Calculated properties

With PET-OMAD-S (machine-learned potential), we obtain for rhombohedral Pb$_{3}$CdSnTe$_{5}$ (R3m, #160) (biaxial ε$_{∥}$ = +1.6%, (0001) plane) a volume of 31.9 Å³ per atom.
With TM, we obtain for tetragonal TaTiRu$_{2}$ (P4/mmm, #123) a volume of 15.1 Å³ per atom.
With SOGGA, we obtain for Pb2AlBiO6 (Fm-3m) a volume of 12.6 Å³ per atom.
Calculations on rhombohedral Ga$_{4}$Al$_{2}$N$_{3}$AsP$_{2}$ (R3, #146) with DFT-PBEsol yield a volume of 15.5 Å³ per atom.
In the lab, MnZn (Pm-3m) shows a volume of 14.47 Å³/atom (diffraction). With DFT (LDA), we obtain for MnZn (P4/mmm) a volume of 12.4 Å³ per atom.
Calculations on tetragonal Ta$_{4}$Co$_{5}$P$_{5}$ (I$\bar{4}$, #82) (under an applied pressure of 4 GPa) with DFT-r2SCAN yield a volume of 14.4 Å³ per atom.
Calculations on trigonal ordered Mo$_{0.5}$W$_{0.5}$Al$_{5}$ (P312, #149) with DFT-r2SCAN yield a volume of 15.1 Å³ per atom.
Experimentally, unstrained CuGaSe2 (I-42d) has a volume of 21.76 Å³/atom (293 K, diffraction). With DFT-PBEsol, we obtain for chalcopyrite CGSe (biaxial ε$_{∥}$ = -0.8%, (110) plane) a volume of 21.5 Å³ per atom.
With DFT-r2SCAN, we obtain for orthorhombic K$_{3}$AuSn$_{4}$ (Pmmn, #59) (under an applied pressure of 2 GPa) a volume of 33.0 Å³ per atom.
Calculations on trigonal Rh$_{5}$Co (P$\bar{3}$m1, #164) (biaxial ε$_{∥}$ = +0.5%, (0001) plane) with DFT-r2SCAN (remark: doubtful) yield a volume of 13.5 Å³ per atom.
With DFT-r2SCAN, we obtain for monoclinic Sr$_{2}$CaIrS$_{6}$ (P2$_{1}$/c, #14) a volume of 22.7 Å³ per atom.
With HISS, we obtain for HfV4Mo (Cmmm) a volume of 14.9 Å³ per atom.
Calculations on tetragonal AgCu$_{2}$PS$_{4}$ (I$\bar{4}$2m, #121) with N12 yield a volume of 18.1 Å³ per atom.
Calculations on Rh4CuAl5 (P4/mmm) (-2.4% biaxial strain in the (001) plane) with BLYP yield a volume of 13.7 Å³ per atom.
With DFT-PBEsol, we obtain for rhombohedral Ti$_{4}$Ir$_{2}$Co (R$\bar{3}$m, #166) a volume of 15.4 Å³ per atom.
Calculations on cubic LiTlGeF$_{6}$ (F$\bar{4}$3m, #216) with DFT-PBEsol yield a volume of 14.2 Å³ per atom.
With SevenNet-l3i5 (machine-learned potential), we obtain for orthorhombic TiRuNi$_{3}$Al$_{3}$ (Amm2, #38) (uniaxial strain ∥ [100]: -1.6%) a volume of 12.8 Å³ per atom.
With PET-OMat-S (machine-learned potential), we obtain for Ga4B2P5Sb (P3m1) a volume of 18.7 Å³ per atom.
In the lab, C14H8Se2 (P21/c) shows a volume of 12.07 Å³/atom (298 K, diffraction). With rVV10, we obtain for C14H8Se2 (P21/c) a volume of 11.5 Å³ per atom.
With DFT-r2SCAN, we obtain for Ca4TeSF4 (Cmmm) (+2.4% uniaxial strain along [010]) a volume of 18.4 Å³ per atom.
With DFT-HSE06, we obtain for monoclinic AgAlSeSO$_{8}$ (C2/m, #12) (ordered C2/m structure with 0% unlike-atom pairs) a volume of 13.4 Å³ per atom.
Calculations on rhombohedral carbon bisulfide (R$\bar{3}$c, #167) with r²SCAN+D3(BJ) yield a volume of 26.2 Å³ per atom.
Calculations on rhombohedral Cd$_{7}$ZnSeTe$_{7}$ (R3m, #160) with MACE-MPA-0 (machine-learned potential) yield a volume of 35.0 Å³ per atom.
With vdW-DF-cx, we obtain for CaPbTe2 (P4/mmm) a volume of 33.1 Å³ per atom.